crystal & space group & system & method & remark & result & measured \\
\hline
Ga2AlP3 & C222 & -3% biaxial strain in the (010) plane & DFT-PBE & - & lattice parameter along the a axis 5.342 Å; lattice parameter b 16.95 Å; unit-cell parameter c 5.336 Å; density ρ 3.565 g/cm^3; average nearest-neighbor distance 2.355 Å; min. Al–1NN distance 2.353 Å & - \\
GeBi$_2$Te$_4$ & - & two-dimensional structure & DFT-r2SCAN & doubtful & conduction band minimum below the vacuum level 4.18 eV & - \\
MgCrO$_2$ (magnesium chromium oxide) & R$\bar{3}$m & - & DFT-r2SCAN & not the ground state; doubtful: it includes the strain energy of another functional's geometry & ΔH$_f$ -2.11 eV atom⁻¹ & - \\
A15 Mo$_3$Ga & - & +2.25% biaxial strain in the (001) plane & LAK & - & electronic density of states near the Fermi level (within about 0.2 eV) 0.448 states/eV per atom & - \\
Al3PAs2 & Imm2 & +2% uniaxial strain along [010], other dimensions held & DFT-PBEsol & - & softest optical mode frequency at q = 0 (negative if unstable) 94.56 1/cm & - \\
HfPtS$_2$Se$_2$ & Pm & +6.75% shear strain between [010] and [100] & r²SCAN+rVV10 & without LO-TO splitting & highest-frequency Γ mode without LO–TO splitting 333 1/cm & - \\
cubic perovskite lead zirconate & - & - & vdW-DF-C09 & - & electron effective mass 0.27 m0 & - \\
Nb$_2$TiVO$_8$ (niobium titanium vanadium oxide) & C2/m & +3% shear strain between [010] and [001] & DFT-PBE & - & magnetic moment 0.22 Bohr magnetons per atom & - \\
Cs$_2$HgF$_4$ (cesium mercury fluoride) & I4/mmm & - & DFT (LDA) & - & computed smallest valence-to-conduction band gap at the same k-point 3.555 eV & - \\
ordered Si$_{0.5}$Ge$_{0.5}$ & Pmm2 & - & WC & - & computed smallest valence-to-conduction band gap at the same k-point 0.564 eV & - \\
MgPbSe$_2$ (magnesium lead selenide) & P3m1 & - & revPBE & - & ΔH$_f$ -0.78 eV atom⁻¹ & - \\
rhombohedral germanium selenide & - & +1% biaxial strain in the (0001) plane & DFT-PBEsol & - & softest optical mode frequency at q = 0 (negative if unstable) 41.68 1/cm & - \\
intermetallic AgInSn & Cm & -2% biaxial strain in the (010) plane & PET-MAD-S 1.6 (machine-learned potential) & doubtful & cell volume per atom 22.4 Å^3/atom & - \\
BiTiO$_3$ (bismuth titanium oxide) & R3m & - & DFT-PBEsol & - & electronic density of states near the Fermi level (within about 0.2 eV) 0.589 states/eV per atom & - \\
silicon pyrophosphate & P6$_3$/m & started as P63 & SCAN & - & computed band gap 6.74 eV & - \\
TiNiGe (titanium nickel germanide) & F$\bar{4}$3m & on the lattice of TiNiSn & MACE-MPA-0+D3(BJ) (machine-learned potential) & - & K$_0$ 76 GPa & - \\
ordered Ba$_{0.25}$Ca$_{0.75}$ & Fm$\bar{3}$m & on the lattice of BaSr3 & DFT-PBEsol & - & K$_0$ 8 GPa & - \\
intermetallic NaGa$_4$ & I4/mmm & - & DFT (LDA) & - & electronic density of states near the Fermi level (within about 0.2 eV) 0.192 states/eV per atom & - \\
ordered GaSbSe$_{1.5}$Te$_{1.5}$ & C2/m & - & DFT-PBEsol & - & electronic density of states near the Fermi level (within about 0.2 eV) 0.266 states/eV per atom & - \\
phenacite-type germanium nitride & - & -0.5% biaxial strain in the (0001) plane & DFT-PBE & - & electron effective mass 0.23 m0 & - \\
ordered AgGa$_{0.5}$Al$_{0.5}$S$_2$ & Ama2 & - & optB88-vdW & doubtful: it includes the strain energy of another functional's geometry & configurational energy (I$\bar{4}$ ordering taken as zero) 94.08 meV/atom & - \\
α-cristobalite silica & P4$_1$2$_1$2 & -1.5% uniaxial strain along [001] & DFT-PBE & - & cell volume per atom 15.1 Å^3/atom & unstrained SiO2 (P41212): volume 14.36 Å³/atom (301 K, diffraction) \\
Cr$_4$Al$_{13}$Ge$_4$ (chromium aluminum germanide) & F$\bar{4}$3m & - & DFT-PBE & - & magnetic moment 0.09 Bohr magnetons per atom & - \\
ordered CuS$_{0.5}$Se$_{0.5}$ & P3m1 & - & DFT (LDA) & - & electronic density of states near the Fermi level (within about 0.2 eV) 0.798 states/eV per atom; avg. Fermi velocity v$_F$ 4.134 10⁵ m/s & - \\